Calculated properties

Compound	Space group	Case	Theory	Result	expt.
ordered Sn$_{0.5}$Ge$_{0.5}$O$_2$	Cmmm, No. 65	+2.4% biaxial strain in the (100) plane	r2SCAN	lattice constant a 6.367 Å; lattice constant b 6.708 Å; lattice constant c 3.124 Å; density 6.356 g/cm³; mean distance to the nearest neighbour 1.936 Å; shortest distance from Ge to its first shell of neighbours 1.867 Å	-
Mg$_3$Cd$_2$ZnTe$_6$	P3m1, No. 156	-	HSE06	formation energy -0.81 eV/atom	-
La$_2$Nb$_2$SiO$_9$	C2/m, No. 12	-	HSE06	calculated band gap 0.92 eV	-
Ir4AgCu	Amm2	-	HISS+SOC	calculated band gap 0.00 eV	-
ordered Cs$_{0.75}$Rb$_{0.25}$I	Im-3m, No. 229	-	PET-MAD-S 1.6 (machine-learned potential)	longitudinal speed of sound in a polycrystal 2.296 km/s; transverse speed of sound in a polycrystal 1.360 km/s; elastic Debye temperature 123.9 K	-
CaYAu$_2$Sn$_2$	P-3m1, No. 164	-	rev-vdW-DF2	volume 24.5 Å³/atom	-
Cd$_3$In	Pm-3m, No. 221	+2.4% biaxial strain in the (001) plane, other dimensions held	r²SCAN-L	calculated band gap 0.00 eV	-
Ba$_5$As$_3$	P6$_3$/mcm, No. 193	+4.5% biaxial strain in the (0001) plane	r2SCAN	density of states within about 0.4 eV of the Fermi level 0.462 states/eV per atom; mean in-plane stress, positive in tension 2.848 GPa	-
SrIn	R-3m, No. 166	started as R-3m	HSE06	elastic Debye temperature 181.3 K	-
VSi$_4$C$_4$Sn	Cm, No. 8	on the lattice of PbSi4C4Sn	r2SCAN	largest spin moment on one atom 0.991 μB	-
CsBrF$_2$	P6$_3$/mmc, No. 194	on the lattice of CsIF2	BLYP	shear modulus (Hill average) 3.00 GPa; Young's modulus (Hill average) 8.06 GPa; elastic constant C11 12.58 GPa; elastic constant C12 5.49 GPa; elastic constant C13 5.73 GPa	-
tricalcium dinitride (Ca$_3$N$_2$)	P6$_3$/mmc, No. 194	-	evGW@r²SCAN	calculated band gap 1.71 eV	Ca3N2 (α, anti-bixbyite, Ia-3): band gap 1.55 eV
WZ gallium(III) arsenide	-	+3% biaxial strain in the (11-20) plane, other dimensions held	MN15	calculated smallest direct gap 1.977 eV	unstrained GaAs (cubic, F-43m): band gap 1.4 eV (298 K)
FeAu	P4/mmm	-	r²SCAN+SOC	density of states within about 0.2 eV of the Fermi level 0.584 states/eV per atom; largest spin moment on one atom 3.162 μB; largest orbital moment on one atom, in size 0.051 μB	FeAu (P4/mmm): ordered moment 2.5 μB (film, for Fe)
La$_2$PbI$_2$	R-3m, No. 166	+1% biaxial strain in the (001) plane, other dimensions held	LDA	median energy of the optical transitions 1.280 eV	-
TiMo$_5$	Cmmm, No. 65	-	r2SCAN	volume 15.6 Å³/atom	-